Computed values

Crystal & Space group & Method & Result & measured \\
\hline
V$_{2}$Ni$_{3}$S$_{6}$ & R-3 & r2SCAN & calculated E$_{gap}$ 0.00 eV & - \\
AlIr$_{2}$Ti$_{2}$ & I4/mmm & r2SCAN & formation energy -0.93 eV atom⁻¹ & - \\
Na3P11 & Pbcn & r2SCAN & mean atomic volume 23.0 Å^3/atom & volume 22.77 Å³/atom (diffraction) \\
VSmO$_{4}$ & I4$_{1}$/amd & PBE & K$_{0}$ 119 GPa & bulk modulus 129 GPa (powder, high-pressure X-ray diffraction in methanol-ethanol-water) \\